First-principles data

crystal & space group & system & functional & result & experimental value \\
\hline
ordered AlAs$_{0.75}$P$_{0.25}$ & P$\bar{4}$3m & - & B3LYP & calculated energy gap 2.80 eV & - \\
LiCu4PAs2 & P4/mmm & - & PET-MAD-S 1.6 (machine-learned potential) & cell volume per atom 18.8 A^3/atom & - \\
CsCdCl$_{3}$ & R3m & with the lattice vectors of CsGeCl$_{3}$ & HSE06@PBE & calculated E$_{g}$ (direct) 3.542 eV & unstrained CsCdCl3 (P63/mmc): optical gap = 4.75 eV (optical absorption) \\
Cu & Fm-3m & - & DFT (r2SCAN) & second-order elastic constant C$_{44}$ 91.14 GPa; ν$_{VRH}$ 0.341; longitudinal sound velocity v$_{l}$ (polycrystalline) 5.075 km s⁻¹; polycrystalline shear wave velocity 2.490 km s⁻¹; θ$_{D}$ from elastic constants 369.0 K & C44 = 75.4 GPa (single crystal, 298 K, adiabatic), Poisson's ratio = 0.34 (fcc, 298 K), longitudinal speed of sound = 5.01 km/s (approximate), transverse speed of sound = 2.33 km/s (293 K, ultrasonic), Debye temperature = 315 K (3-layer polytype, calorimetric, fitted where Cm = half of 3R) \\